MnCo2Pb (Fm-3m) / r²SCAN / cell volume per atom: 14.1 Å³/atom
WMoSSe<sub>3</sub> (Pm, No. 6) / PET-OMAD-S+D3(BJ) (machine-learned potential) / cell volume per atom: 18.2 Å³/atom
NbPdAu<sub>7</sub> (Imm2, No. 44) / PBEsol / cell volume per atom: 16.8 Å³/atom
ZnHgSe<sub>2</sub> (Cm, No. 8) / r²SCAN+SOC / cell volume per atom: 25.8 Å³/atom
CuHg2GaS4 (I-42m) / r²SCAN / cell volume per atom: 22.1 Å³/atom
La<sub>2</sub>BiTe (I4<sub>1</sub>/amd, No. 141) / PET-MAD-S 1.6 (machine-learned potential) / cell volume per atom: 35.5 Å³/atom
Mg2GeSiN4 (I-4) / HSE06 / cell volume per atom: 11.1 Å³/atom
WPt<sub>3</sub>Cu<sub>2</sub> (P4/mmm, No. 123) / EAM (force field) (remark: doubtful: it relaxed to a cell whose proportions differ from the given one's by over 8%) / cell volume per atom: 14.1 Å³/atom
BaSr<sub>3</sub>Sb<sub>4</sub>H<sub>4</sub> (P1, No. 1) / PBEsol / cell volume per atom: 25.1 Å³/atom
KPbF<sub>2</sub>Br (Cmcm, No. 63) / PBEsol / cell volume per atom: 22.2 Å³/atom
RuFe<sub>2</sub>Al<sub>3</sub> (P4/mmm, No. 123) / SevenNet-l3i5 (machine-learned potential) / cell volume per atom: 12.3 Å³/atom
Ta<sub>3</sub>Mo (Pmma, No. 51) / r²SCAN+SOC / cell volume per atom: 17.3 Å³/atom
Cs2KRbIn4O4 (P1) / r²SCAN / cell volume per atom: 26.4 Å³/atom
MnAg8Cu2 (C2/m) / r²SCAN / cell volume per atom: 16.1 Å³/atom
Na<sub>2</sub>MgSnSe<sub>4</sub> (I-4, No. 82) / PET-OMAD-S (machine-learned potential) / cell volume per atom: 28.6 Å³/atom
Ba<sub>3</sub>Zr<sub>2</sub>O<sub>7</sub> (I4/mmm, No. 139) / MACE-MPA-0 (machine-learned potential) / cell volume per atom: 16.7 Å³/atom
CdZn3S4 (Cm) / HSE06 / cell volume per atom: 21.3 Å³/atom
BeAg2SnS4 (I-42m) / r²SCAN / cell volume per atom: 21.1 Å³/atom
FrSnAs (P6<sub>3</sub>mc, No. 186) / PBEsol / cell volume per atom: 35.8 Å³/atom
IrPtSi (F-43m, No. 216) / r²SCAN / cell volume per atom: 14.9 Å³/atom
Cs<sub>2</sub>SnCl<sub>3</sub>Br (I4mm, No. 107) / PBEsol / cell volume per atom: 37.7 Å³/atom
NbPtCu (P-6m2, No. 187) / PBEsol / cell volume per atom: 14.6 Å³/atom
α-Cu<sub>3</sub>V<sub>2</sub>O<sub>8</sub> / PBEsol (remark: doubtful) / cell volume per atom: 11.7 Å³/atom; vs experimental value: volume 11.98 Å³/atom (diffraction)
MgAgBi (P4/nmm) / PBEsol / cell volume per atom: 23.1 Å³/atom
Zr<sub>2</sub>Pt<sub>3</sub>Si<sub>4</sub> (Cmce, No. 64) / r²SCAN / cell volume per atom: 15.6 Å³/atom
ScRuCoP2 (I-4m2) / r²SCAN / cell volume per atom: 13.6 Å³/atom
RuPtNi<sub>2</sub> (I-4m2, No. 119) / MACE-MPA-0 (machine-learned potential) / cell volume per atom: 13.0 Å³/atom
K2NaRhF6 (Fm-3m) / HSE06 / cell volume per atom: 14.8 Å³/atom; vs experimental value: volume 14.62 Å³/atom (diffraction)
Bi<sub>2</sub>Te<sub>3</sub> (Cm, No. 8) / SevenNet-0+D3(BJ) (machine-learned potential) / cell volume per atom: 33.8 Å³/atom; vs experimental value: Bi2Te3 (R-3m): volume 33.87 Å³/atom (diffraction)
HC2N3 (Cmc21) / PBEsol / cell volume per atom: 5.7 Å³/atom
W<sub>3</sub>SeS<sub>5</sub> (Cm, No. 8) / MACE-MPA-0+D3(BJ) (machine-learned potential) / cell volume per atom: 18.2 Å³/atom
LaYNi<sub>7</sub> (R3m, No. 160) / MACE-MPA-0 (machine-learned potential) / cell volume per atom: 14.7 Å³/atom